DFT results

cubic Laves phase YRh2 by r²SCAN => shear modulus 65.9 GPa, Young's modulus 175 GPa
Sr2CoZr2O7 (Cmcm) by r2SCAN+U => density 4.78 g/cm³, energy above competing phases 128 meV/atom
NaSr2Fe2O6 (I4/mmm) by r²SCAN => density 4.85 g/cm³, cohesive energy 5.02 eV/atom, states at Fermi level 0.07 per eV per atom
K2Y3Te4 (P-3m1) by r2SCAN+rVV10 => volume 36.0 Å³/atom
ScMg4Au3 (Pbam) by r²SCAN => volume 18.9 Å³/atom
LiCAF (P6322) by r²SCAN => volume 11.6 Å³/atom [observed: LiCaAlF6 (P-31c): volume = 11.63 Å³/atom (diffraction)]
MgFeF6 (P21/c) by r2SCAN+U => density 3.26 g/cm³, energy above competing phases 25 meV/atom
Be2As2O7 (P-31m) by r2SCAN+rVV10 => density 3.81 g/cm³, energy above competing phases 206 meV/atom, cohesive energy 4.81 eV/atom
Ca2Ga2SiO6(OH)2 (I-42m) by r2SCAN+rVV10 => magnetic moment 0.00 μB/atom
Li2BrCl (P-4m2) by GGA-PBE => density 2.31 g/cm³, cohesive energy 3.22 eV/atom
LiBaLaTe3 (Cmcm) by GGA-PBE => formation energy -1.55 eV/atom
Ba5Sb3Cl (P63/mcm) by GGA-PBE => computed band gap 0.26 eV
LiCrSe2 (Pnnm) by a test of r2SCAN's magnetic order (no splitting calculated) => mean altermagnetic splitting in HSE06 0.000 eV
CuMn2S3 (Cmc21) by r²SCAN => formation energy -0.81 eV/atom
V5W7Os4 (P2) by GGA-PBE => magnetic moment 0.00 μB/atom
PaIrAl (P-62m) by r²SCAN => density 12.96 g/cm³, cohesive energy 6.66 eV/atom, states at Fermi level 0.493 per eV per atom
NiZn2 (P4/mmm) by r²SCAN => mismatch between the filled Ni d states and palladium's 0.83 eV
PbCdSe2 (P3m1) by r2SCAN+rVV10 (remark: the crystal is unstable) => energy given off on taking up O2 3.11 eV per molecule
CaBi3 (P63/mmc) by r²SCAN => density 8.83 g/cm³, energy above competing phases 108 meV/atom, cohesive energy 2.59 eV/atom, states at Fermi level 0.49 per eV per atom
TlSmSe2 (R-3m) by GGA-PBE (remark: 4f moments left out) => magnetic moment 0.00 μB/atom
Sc2O2Se (P-3m1) by r²SCAN => volume 14.3 Å³/atom
YCuTeSe (P3m1) by r²SCAN => density 5.89 g/cm³, cohesive energy 4.41 eV/atom
Rh2SbTe2 (C2/m) by r2SCAN+rVV10 => formation energy -0.45 eV/atom
Na2(OH)I (P21/m) by GGA-PBE => magnetic moment 0.00 μB/atom
Y2Co3 (Cmce) by GGA-PBE => formation energy -0.20 eV/atom
L12 Pt3Zn (Pm-3m) by r²SCAN => volume 14.8 Å³/atom [observed: volume = 14.75 Å³/atom (diffraction)]
CuNiF6 (P21/c) by r2SCAN+U => magnetic moment 0.12 μB/atom
lithium iron(III) pyrophosphate (P21) by r2SCAN+U => largest atomic moment 4.05 μB, magnetisation 0.00 T, lead of parallel spins over the best other order -13 meV per magnetic atom [observed: ordered moment = 4.6 μB (for Fe, at 1.5 K)]
KSrCoF6 (P-1) by r2SCAN+U => volume 13.8 Å³/atom
KTlTe2 (I-4) by r2SCAN+rVV10 => volume 34.2 Å³/atom
Co2O4H (P2/m) by r²SCAN => formation energy -1.18 eV/atom
Be3Al4O9 (Cm) by r²SCAN => magnetic moment 0.00 μB/atom